Calculated properties

According to r²SCAN, BaAl2HfO6 (P4/mmm) (at 2.5 GPa) has an a of 3.727 Å, a c lattice constant of 7.416 Å, a density of 7.508 g/cm³, a mean NN distance of 1.987 Å, a smallest first-neighbour distance of barium of 2.635 Å and a maximum first-shell bond length around barium of 2.838 Å.
At the GW (G0W0@PBE) level, orthorhombic Al₂AsGaSb₂ (No. 44) shows a calculated min. direct gap of 1.303 eV.
According to AM05, ZnSiPBi (R3m) (at 2 GPa) (remark: doubtful: the k-mesh, or the interpolation on it, may be too coarse) has a DOS(EF) of 0.600 states/eV per atom and a ⟨vF⟩ of 5.914 10⁵ m/s.
According to PBE+U, trigonal NiO₁₀Pb₂Zn₇ (No. 156) has a volume per atom of 13.9 Å³ per atom.
At the SevenNet-l3i5 (machine-learned potential) level, Hf3ZrO8 (P-4m2) shows a volume per atom of 11.4 Å³ per atom.
According to vdW-DF-cx, tetragonal MgO₂Pb (No. 99) (remark: doubtful: it relaxed to a cell whose proportions differ from the given one's by over 8%; without LO-TO splitting) has a top zone-centre optical mode of 554 cm-1.
At the rev-vdW-DF2 level, rhombohedral Ge₂Sb₄Se₃Te₅ (No. 160) shows a volume per atom of 28.1 Å³ per atom.
According to PBEsol, trigonal ordered In₀.₇₅Sc₀.₂₅N (No. 156) has a formation energy per atom of -0.43 eV atom⁻¹.
According to PBEsol, trigonal AlN₂Y (No. 156) has a volume per atom of 14.1 Å³ per atom.
Measurements on LaSn3 (Pm-3m) find a Debye temperature of 205 K (calorimetric, experimental value quoted from Bucher et al.). At the LDA level, AuCu3-type lanthanum tristannide shows a polycrystalline P-wave velocity of 3.807 km s⁻¹, a transverse acoustic velocity vT in polycrystalline form of 2.093 km s⁻¹ and a Debye characteristic temperature from elastic data of 234.7 K.
At the PET-OMAD-S (machine-learned potential) level, cubic LiMoTa₂ (No. 225) shows a softest optical mode frequency at q = 0 (negative if unstable) of 115.7 cm-1.
At the SevenNet-l3i5 (machine-learned potential) level, orthorhombic FeNi₂Pt (No. 25) (+0.75% [100] uniaxial strain) shows a strain energy of 0.347 meV per atom and a uniaxial tensile stress (negative in compression) of 1.204 GPa.